DFT results

Q: What does PBE+D3(BJ) give for a substitutional nitrogen impurity at the oxygen site (1-fold site) in alpha-V2O5 (5% N)?
A: The lattice parameter a is 3.566 Å, the b lattice parameter is 11.71 Å, the c-axis lattice parameter is 4.268 Å, the d_avg (doped site to nearest atom) is 1.670 Å and the ΔV_atom/V_atom is -0.986 %.

Task: estimate the GGA-PBEsol result for the (11-20) surface of MnFePtNi (R3m) (8.0 Å film) (remark: not the ground state).
Answer: surface energy 2.28 J/m2

Q: What does PBE+D3(BJ) give for a two-dimensional crystal of Bi2InSb3Te9 (Cm) (1 layer)?
A: The average nearest-neighbour interatomic distance is 3.002 Å, the vertical distance between the top and bottom atoms is 7.533 Å, the lattice parameter a is 4.278 Å and the b lattice parameter is 22.20 Å.

Q: What does AM05 give for SnSiGe8C2 (Cm)?
A: The calculated band-gap energy is 0.00 eV.

Task: estimate the GGA-PBEsol result for SiGe3O8 (P-4m2) (remark: doubtful: the cell and its end members may not have kept one structure).
Answer: formation energy referenced to the Fd-3m phases of SiO2 and GeO2 5.436 meV per atom

Task: estimate the AM05 result for the (110) surface of chalcopyrite AgGaSe2 (4.3 Å film) (remark: doubtful: it includes the strain energy of another functional's geometry).
Answer: surface energy 0.26 J/m2

Q: What does GGA-PBE give for the (101) surface of tetragonal BaNi2As2 (I4/mmm) (11.6 Å film) (remark: doubtful)?
A: The DOS at E_F is 0.691 states/eV per atom.

Task: estimate the vdW-DF-C09 result for a (110)-oriented film of VPtSi (about 8 Å thick (on the ordered crystal's own axes)).
Answer: calculated band-gap energy 0.00 eV

Task: estimate the GGA-PBEsol result for a neutral F vacancy (site 6 of 8) in Li4Co3OF8 (Cm) (48-atom cell, from the pure elements).
Answer: defect formation energy 4.20 eV

Task: estimate the GGA-PBEsol result for a substitutional sodium impurity at the strontium site in SrInAs (P3m1) (16.7% Na).
Answer: lattice parameter a 4.261 Å, c-axis lattice parameter 5.452 Å, average distance from the dopant site to its 3 nearest neighbors 3.041 Å and ΔV_atom/V_atom -1.735 %

Task: estimate the PW91 result for a neutral antimony-on-bismuth antisite (site 1 of 2) in a sheet of Bi2InSbTe6 (20-atom cell) (remark: doubtful).
Answer: electron affinity χ 4.93 eV

Task: estimate the HSE06@PBE result for the (100) surface of SnSi2Ge3 (I-4m2) (6.1 Å film, hydrogen-capped).
Answer: electron affinity χ 3.09 eV

Q: What does GGA-PBE give for the (001) surface of wolframite-type MgWO4 (P2/c) (10.0 Å film)?
A: The valence band maximum below the vacuum level is 7.71 eV.

Task: estimate the CHGNet 0.3.0+D3(BJ) (machine-learned potential) result for the (100) surface of GeSi2N4 (P21/m) (13.5 Å film).
Answer: surface energy 1.76 J/m2

Q: What does GGA-PBEsol give for face-centered cubic Ag?
A: The lattice parameter a is 4.053 Å, the ρ_calc is 10.76 g/cc, the average nearest-neighbour interatomic distance is 2.866 Å and the average distance from Ag to its 12 nearest neighbors is 2.866 Å.
In the lab, it shows a = 4.085 Å (fcc) and a density of 10.5 g/cm³ (cubic close-packed).

Q: What does PBE+D3(BJ) give for a two-dimensional crystal of rhombohedral MoS2 (4 layers)?
A: The calculated band-gap energy is 0.89 eV.

Task: estimate the GGA-PBEsol result for ScInAl2O6 (P-3m1).
Answer: min. optical phonon freq. at Γ (imag. as negative) 109.5 cm⁻¹ and average high-frequency dielectric constant 4.027

Q: What does GGA-PBE give for a substitutional mercury impurity at the gold site in PtAu (P-6m2) (1 in 18)?
A: The DOS within ~0.4 eV of E_F is 0.529 states/eV per atom.

Q: What does r2SCAN+D3(BJ) give for In3GaSe3S (Pm)?
A: The electron effective mass m* is 0.14 m0.

Q: What does GGA-PBE give for a neutral Ge vacancy in GeSi3C3Sn (P3m1) (32-atom cell)?
A: The DOS within ~0.4 eV of E_F is 0.106 states/eV per atom.

Q: What does LDA (VWN) give for a (101)-oriented film of RuNi (about 8 Å thick ({111} on the underlying cubic axes), with Al for the outermost Ni)?
A: The DOS within ~0.2 eV of E_F is 1.227 states/eV per atom.

Q: What does optB86b-vdW give for LiZn3 (P6_3/mmc)?
A: The DOS within ~0.4 eV of E_F is 0.247 states/eV per atom.

Q: What does GGA-PBEsol give for rock salt PbSe (Fm-3m)?
A: The lattice parameter a is 6.104 Å.
In the lab, PbSe (Fm-3m) shows a = 6.147 Å (300 K).

Q: What does PET-OMat-S (machine-learned potential) give for a sheet of MoReS2Se2 (Cm) (1 layer) (remark: doubtful: it includes the strain energy of another functional's geometry)?
A: The heat of formation is -0.52 eV/atom.

Q: What does HSE06@PBE give for GaAl2N2As (P2_1)?
A: The calculated direct gap E_g,dir is 2.939 eV.

Q: What does HSEsol give for the (001) surface of cotunnite-type BaH2 (11.6 Å film)?
A: The electron affinity χ is 0.90 eV.

Q: What does HSE give for KLaTi2O6 (P4/mmm)?
A: The calculated maximum gap around the Fermi energy is 3.270 eV and the calculated energy separation between the highest filled and lowest empty states is 3.270 eV.

Q: What does GGA-PBEsol give for In2Au3Sb5 (R3m)?
A: The lattice parameter a is 4.449 Å, the c-axis lattice parameter is 53.78 Å, the ρ_calc is 7.724 g/cc, the average nearest-neighbour interatomic distance is 2.684 Å and the min. internuclear distance is 2.640 Å.

Task: estimate the PET-OMAD-S (machine-learned potential) result for InSn (P4/mmm) (remark: doubtful: the cell and its end members may not have kept one structure).
Answer: enthalpy of mixing ΔH_mix with respect to pure I4/mmm indium and I4/mmm tin -1.257 meV per atom

Task: estimate the GGA-PBEsol result for the (010) surface of Ta2WMo2 (Fmmm) (6.9 Å film).
Answer: work function φ 4.84 eV

Q: What does PET-OMat-S (machine-learned potential) give for BaBi2Cl8 (C2/m)?
A: The heat of formation is -1.55 eV/atom.

Task: estimate the GGA-PBEsol result for MgCdO2 (P4/mmm).
Answer: bulk modulus 142 GPa